First-principles data

Task: estimate the DFT (LDA) result for monoclinic Mn2Fe3Pt3Ni4 [Pm, #6] (remark: doubtful: it includes the strain energy of another functional's geometry).
Answer: E_f -0.03 eV/atom

Q: What does DFT-PBE give for cubic HgMnO3 [Pm-3m, #221]?
A: The modulus of rigidity (Hill average) is 57.15 GPa, the aggregate Young's modulus Y (VRH) is 154.8 GPa, the elastic constant C11 is 230.8 GPa, the elastic constant C12 is 149.6 GPa, the elastic constant C44 is 71.87 GPa and the maximum spin magnetic moment on a single atom is 2.322 μ_B.

Q: What does PET-MAD-S 1.6+D3(BJ) (machine-learned potential) give for an arsenic dopant on a selenium site in trigonal GeSSe [P3m1, #156] (1 in 9)?
A: The energy of substitution is 1.58 eV.

Q: What does HSE06+D3(BJ)-ATM give for the (10-10) surface of trigonal In6P3SbAs2 [P31m, #157] (19.2 Å film)?
A: The calculated direct gap E_g,dir is 1.203 eV.

Q: What does DFT (LDA) give for orthorhombic SnPbCr2O8 [Immm, #71] (remark: doubtful: it includes the strain energy of another functional's geometry)?
A: The alloy formation enthalpy from the Cmmm parent compounds PbCrO4 and SnCrO4 is 6.308 meV/atom.

Q: What does HSE06@PBE give for the (100) surface of monoclinic ZnSiO3 [C2/m, #12] (11.8 Å film)?
A: The calculated direct gap E_g,dir is 3.313 eV.

Task: estimate the DFT-PBEsol result for monoclinic SnPbAl4O8 [Pm, #6].
Answer: alloy formation enthalpy from the Ama2 parent compounds PbAl2O4 and SnAl2O4 -1.532 meV/atom

Q: What does DFT (LDA) give for the (110) surface of tetragonal ordered Hf0.5Zr0.5C [P4/mmm, #123] (4.6 Å film) (remark: doubtful)?
A: The mean density of states in a window of roughly ±0.2 eV centred on E_F is 0.079 states/eV per atom.

In experiments on SnS (Pnma), the electron affinity is 3.65 eV (single crystal, 300 K, XPS and IPES).
Q: What does DFT-PBE give for the (010) surface of herzenbergite (SnS) (4.0 Å film)?
A: The E_vac − E_CBM is 3.81 eV.

In experiments on CuTe (Pmmn), the formation enthalpy is -23.5 kJ/mol, or -0.122 eV per atom (give or take 0.016, at 298 K, from the electromotive force of cells).
Task: estimate the DFT (LDA) result for vulcanite CuTe (remark: doubtful: it includes the strain energy of another functional's geometry).
Answer: E_f -0.04 eV/atom

Task: estimate the PBEsol0 result for an arsenic dopant on a sulfur site (site 4 of 4) in monoclinic KCrP2S7 [C2, #5] (14.3% As).
Answer: calculated widest DOS gap near the Fermi level E_F 2.483 eV, calculated HOMO-LUMO energy gap ΔE_HL 2.483 eV, net spin magnetization integrated over the cell 2 μ_B and maximum spin magnetic moment on a single atom 3.085 μ_B

Q: What does DFT (LDA) give for orthorhombic SnSi2CGe2 [Imm2, #44] (remark: doubtful)?
A: The mean density of states in a window of roughly ±0.2 eV centred on E_F is 0.023 states/eV per atom.